Na3InAs2 (P21/c): calculated and measured properties

Volume
- calculated, DFT (r2SCAN): 23.75 Å³/atom
- measured: 23.91 Å³/atom (diffraction)